First-principles data

HSEsol run on Be1 Hg3 Se2 Te2 (Pmm2, #25) finished: calculated E_g^dir = 0.484 eV
DD-RSH-CAM run on Ga7AlS8 (P3m1), +1% uniaxial strain along [11-20], other dimensions held finished: calculated E_g^dir = 3.144 eV
DD-r²SCANH run on trihafnium tetranitride (C2/m, #12) finished: calculated E_g^dir = 1.969 eV; vs expt.: Hf3N4 (I-43d): band gap = 1.8 eV (at an unstated temperature, by x-ray absorption and emission)
HSE06 hybrid DFT run on Al4 In1 Sb5 (Imm2, #44), under biaxial strain of +1.5% in the (001) plane finished: calculated E_g^dir = 1.579 eV